As measured, unstrained V (Im-3m) has a band gap of 0 eV (a metal, no gap). Calculations on body-centered cubic V (-1% (111) biaxial strain) with PBEsol yield a computed energy gap of 0.00 eV.
With rMGGAC, we obtain for ZnGa₃ (space group P4/mmm) (+0.5% uniaxial deformation along [110]) a computed energy gap of 0.00 eV.
With optB86b-vdW, we obtain for C₂H₃P₅O₂ (space group P2₁2₁2₁) a computed lowest direct band-gap energy E_dir of 1.335 eV.
With HSE06, we obtain for Lu2Fe2O3Se2 (space group I4/mmm) (remark: doubtful) a computed energy gap of 0.76 eV.
Calculations on Mn₂Co₃GaS₈ (space group R3̄m) with HSE06 (remark: not the ground state) yield a formation energy from the elements of -0.75 eV per atom.
Calculations on DyNbO4 (space group C2/c) with HSE06 yield an effective mass of electrons of 1.15 m_0.
With r²SCAN, we obtain for BaZnGa₂In (space group I4̄m2) a ρ_calc of 6.387 g/cm3, an average nearest-neighbour interatomic distance of 2.839 Å, a lattice parameter along the a axis of 4.579 Å, a c-axis lattice parameter of 11.33 Å and an In-site bond length averaged over the 4 nearest neighbours of 2.756 Å.
With vdW-DF-C09, we obtain for Sc₂RuPt (space group Fm3̄m) a bulk elastic modulus of 165 GPa.